First-principles data

AgC6F5 in Cmcm by HSE06 => calculated smallest direct band-gap energy E$_g$,dir 4.53 eV, calculated band gap including spin-orbit coupling 3.99 eV
ZnAlON in Pmn21 by HSE06 => calculated smallest direct band-gap energy E$_g$,dir 3.64 eV
ScInS2 in R-3m by HSE06 => calculated smallest direct band-gap energy E$_g$,dir 2.17 eV, calculated density 4.08 g/cm³
monoclinic perovskite bismuth manganite in #15 by HSE06 => calculated smallest direct band-gap energy E$_g$,dir 0.42 eV; vs measured: band gap 0.9 eV (monoclinic distorted perovskite, powder, soft X-ray emission and absorption)
RbC$_4$O$_3$N$_2$H$_4$Br in #14 by HSE06 => calculated smallest direct band-gap energy E$_g$,dir 4.43 eV
MgIn2Se4 in R-3m by HSE06+D3 => calculated smallest direct band-gap energy E$_g$,dir 1.39 eV, calculated band gap including spin-orbit coupling 1.26 eV, calculated density 5.19 g/cm³, energy relative to competing phases -6 meV atom⁻¹
chalcopyrite zinc germanium arsenide in #122 by HSE06 => calculated smallest direct band-gap energy E$_g$,dir 1.11 eV, calculated band gap including spin-orbit coupling 1.02 eV; vs measured: band gap 1.15 eV (chalcopyrite, at Γ), band gap 1.16 eV (chalcopyrite)
Zn4TeSe3 in I-42m by HSE06 => calculated smallest direct band-gap energy E$_g$,dir 2.30 eV
O$_{22}$Sn$_5$W$_8$ in #176 by HSE06 => calculated smallest direct band-gap energy E$_g$,dir 2.40 eV
ordered Cd$_{0.2}$Zn$_{0.8}$Te in #156 by HSE06 => calculated smallest direct band-gap energy E$_g$,dir 1.81 eV
BeCu$_2$GeTe$_4$ in #82 by HSE06 => calculated smallest direct band-gap energy E$_g$,dir 1.11 eV, calculated density 5.80 g/cm³, energy relative to competing phases -8 meV atom⁻¹
AsLaO$_3$ in #14 by HSE06 => calculated smallest direct band-gap energy E$_g$,dir 4.93 eV
cubic nickel disulfide by HSE06 => calculated smallest direct band-gap energy E$_g$,dir 2.49 eV
InKSe$_2$ in #122 by HSE06 => calculated smallest direct band-gap energy E$_g$,dir 2.26 eV, calculated band gap including spin-orbit coupling 2.22 eV; vs measured: InKSe2 (C2/c): band gap 2.71 eV (film, UV/visible spectroscopy), optical gap 2.71 eV (at an unstated temperature, from a Tauc plot of absorption, on a film)
GeHgK$_2$Te$_4$ in #121 by HSE06 => calculated smallest direct band-gap energy E$_g$,dir 1.20 eV, calculated band gap including spin-orbit coupling 0.85 eV
ordered Ta$_{0.5}$Nb$_{0.5}$O$_2$ in #4 by HSEsol => calculated smallest direct band-gap energy E$_g$,dir 1.44 eV, calculated band gap including spin-orbit coupling 1.02 eV, calculated density 8.19 g/cm³, energy relative to competing phases 39 meV atom⁻¹
Cu$_4$S$_4$Ti in #121 by HSE06 => calculated smallest direct band-gap energy E$_g$,dir 2.74 eV
V4O7 in P-1 by HSE06 => calculated smallest direct band-gap energy E$_g$,dir 2.16 eV, calculated density 4.74 g/cm³, energy relative to competing phases 5 meV atom⁻¹; vs measured: band gap 0.15 eV
Rb2MgV2O7 in P-421m by r2SCAN+U => calculated smallest direct band-gap energy E$_g$,dir 4.12 eV, calculated band gap including spin-orbit coupling 4.11 eV
Ge$_5$Sr$_9$ in #176 by HSE06 => calculated smallest direct band-gap energy E$_g$,dir 0.35 eV
CuIn3P2Te2 in Fmm2 by HSE06 => calculated smallest direct band-gap energy E$_g$,dir 0.89 eV, calculated band gap including spin-orbit coupling 0.76 eV
CrLaOS$_2$ in #62 by HSE06 => calculated smallest direct band-gap energy E$_g$,dir 2.26 eV, calculated band gap including spin-orbit coupling 2.07 eV
ScMoO4 in C2/m by r2SCAN => calculated smallest direct band-gap energy E$_g$,dir 1.02 eV
Ag$_3$AsSe$_4$ in #31 by HSE06 => calculated smallest direct band-gap energy E$_g$,dir 0.91 eV, calculated band gap including spin-orbit coupling 0.88 eV
CaO$_2$Pd in #12 by HSE06 => calculated smallest direct band-gap energy E$_g$,dir 3.55 eV
ordered Mg$_{0.5}$Cd$_{0.5}$Se in #33 by r2SCAN => calculated smallest direct band-gap energy E$_g$,dir 2.20 eV
Al$_3$Ba$_3$N$_5$ in #2 by HSE06 => calculated smallest direct band-gap energy E$_g$,dir 2.94 eV
DyO$_4$Rb$_5$ in #59 by HSE06 (remark: 4f levels left out) => calculated smallest direct band-gap energy E$_g$,dir 3.05 eV
defect chalcopyrite cadmium thiogallate in #82 by HSE06 => calculated smallest direct band-gap energy E$_g$,dir 3.37 eV; vs measured: smallest direct gap 3.25 eV (thiogallate, 300 K, forbidden transition, optical)
lanthanum selenite in #62 by HSE06 => calculated smallest direct band-gap energy E$_g$,dir 5.11 eV, calculated band gap including spin-orbit coupling 5.05 eV
Hf$_3$O$_8$Si in #121 by HSE06 => calculated smallest direct band-gap energy E$_g$,dir 6.57 eV
CaF$_6$Ir in #148 by HSE06 => calculated smallest direct band-gap energy E$_g$,dir 2.20 eV